Co6WTi [P4/mmm], (001) biaxial strain, ε = +0.75%
functional: LDA
electronic DOS in a window of about ±0.2 eV centered on the Fermi energy: 1.027 states/eV per atom

AgW3Ta [Cm], +2% [001] uniaxial strain, lateral dimensions fixed
functional: PBE
remark: doubtful: the average over energy may be far from the value at the Fermi level itself, and can even change the other way
electronic DOS in a window of about ±0.2 eV centered on the Fermi energy: 0.660 states/eV per atom

ordered Sn0.5Ge0.25Si0.25 [R3m], (0001) biaxial strain, ε = +2.4%
functional: PBE
theoretical band gap: 0.00 eV

Ge2PBr, two-dimensional (2D) nanosheet, biaxial in-plane strain ε = +2%
functional: LDA
E_strain: 4.853 meV per atom
mean in-plane stress (σ_xx + σ_yy)/2 (negative in compression): 1.826 N/m

Zr2VRu3Si3 [Amm2]
functional: PBE
volume per atom: 15.3 A^3/atom

beta-copper(I) chloride
functional: GFN1-xTB (tight binding)
stiffness matrix element C33: 87.26 GPa
stiffness matrix element C44: 10.57 GPa
Poisson's ratio (Voigt–Reuss–Hill average): 0.403
polycrystalline P-wave velocity: 4.388 km/s
transverse elastic wave velocity in the polycrystal: 1.770 km/s
elastic Debye temperature θ_D: 216.6 K
observed: CuCl (F-43m): Debye temperature 179 K; CuCl (zincblende, F-43m): Poisson's ratio 0.396 (Hill average from single-crystal stiffnesses, ultrasonic pulse), longitudinal speed of sound 3.512 km/s (Hill average from single-crystal stiffnesses, ultrasonic pulse), transverse speed of sound 1.456 km/s (Hill average from single-crystal stiffnesses, ultrasonic pulse)

ordered Ca0.5Ba0.5Hf0.5Zr0.5O3 [Pm]
functional: PBEsol
remark: doubtful
harmonic average of the effective mass of holes over crystal directions: 2.150 m₀

YGa2InN4 [P3m1]
functional: PBEsol
CBM effective mass: 0.13 m₀

NbC (niobium carbide) [P6_3/mmc]
functional: PBE
formation enthalpy: -0.51 eV/atom
observed: NbC (Fm-3m): formation enthalpy -33.2 kcal/mol (298 K)

ordered Ga0.5Al0.5P0.875As0.125 [P3m1], +0.5% [0001] uniaxial strain
functional: PBE+D3(BJ)
harmonic average of the effective mass of holes over crystal directions: 0.289 m₀

SnAg3P7 [P2_1/m]
functional: r2SCAN
remark: doubtful
CBM effective mass: 0.36 m₀

NiCo3Si8 [Pmmm], +1.5% [100] uniaxial strain
functional: PBE
electronic DOS in a window of about ±0.4 eV centered on the Fermi energy: 0.279 states/eV per atom
E_strain: 1.667 meV per atom
stress along the uniaxial loading direction (positive for tension): 2.862 GPa

ordered Sc0.8In0.2N [Immm], (010) biaxial strain, ε = +1.6%
functional: LDA
theoretical band gap: 0.37 eV

SrAl4 [I4/mmm], +1.6% biaxial strain in the (100) plane
functional: r2SCAN
volume per atom: 22.6 A^3/atom

HfZrN2O [Cm], +1.5% biaxial strain in the (010) plane
functional: MACE-MPA-0 (machine-learned potential)
volume per atom: 12.5 A^3/atom

ordered Hg0.5Zn0.5S [P3m1], (10-10) biaxial strain, ε = -1%
functional: PBEsol
E_strain: 1.563 meV per atom
mean in-plane stress (negative in compression): -1.037 GPa